Computed values

ScRh6C2Se2 (No. 6) / GGA-PBE (remark: doubtful: it includes the strain energy of another functional's geometry) / formation energy -0.14 eV per atom
In2Al4N5P (No. 156), +0.5% biaxial strain in the (0001) plane / GGA-PBEsol / strain normal to the (0001) plane -0.330 %
platinum monogermanide (PtGe) (No. 194) / SevenNet-0 (machine-learned potential) / volume 17.9 Å³ per atom; vs expt.: PtGe (Pnma): volume = 16.14 Å³/atom (diffraction)
HfTaS2Se2 (No. 156) / PBE+D3(BJ) / density 7.572 g/cm³ / mean distance to the nearest neighbour 2.547 Å / lattice constant a 3.525 Å / lattice constant c 11.85 Å / mean distance from the Ta site to its 6 nearest neighbours 2.555 Å
PbSi3C4 (No. 38), Amm2 order / HSE / theoretical band gap 1.37 eV
Zr3Ga2 (No. 127) / GGA-PBEsol / lattice constant a 7.288 Å / lattice constant c 3.648 Å / density 7.081 g/cm³ / mean distance to the nearest neighbour 2.697 Å; vs expt.: a = 7.349, c = 3.692 Å (U3Si2 type)
rock-salt SrS (Fm-3m), at 1.5 GPa / DFT-LDA / hole mass (harmonic mean over directions) 0.495 m_e
Ta2F (No. 12) / PET-MAD-S 1.6 (machine-learned potential) / volume 16.0 Å³ per atom
half-Heusler HfNiSi / GGA-PBEsol / volume 15.6 Å³ per atom
Zr7C3N4 (No. 12), -0.8% biaxial strain in the (001) plane / MACE-MPA-0 (machine-learned potential) / volume 12.4 Å³ per atom
aluminum tantalate (AlTaO4) (No. 65) / DFT-LDA / volume 10.1 Å³ per atom; vs expt.: AlTaO4 (C2/m): volume = 11.73 Å³/atom (diffraction)
YAlSe3 (No. 155), -3% biaxial strain in the (0001) plane / MACE-MPA-0 (machine-learned potential) / energy relative to the unstrained cell 15.38 meV/atom / mean in-plane stress, positive in tension -3.439 GPa